Task: estimate the HSE result for La3AlTiTe7 in No. 173.
Answer: computed band gap 1.30 eV

Q: What does r²SCAN give for LaGaN2 in No. 14?
A: The computed band gap is 2.93 eV.

Experiment gives Bi2MoO6 (orthorhombic Aurivillius, Pca21) a band gap of 2.56 eV (powder, UV-vis diffuse reflectance).
Task: estimate the HSE result for Bi2MoO6 in Aea2.
Answer: computed band gap 3.51 eV

Task: estimate the HSE result for NOF in No. 62.
Answer: computed band gap 4.73 eV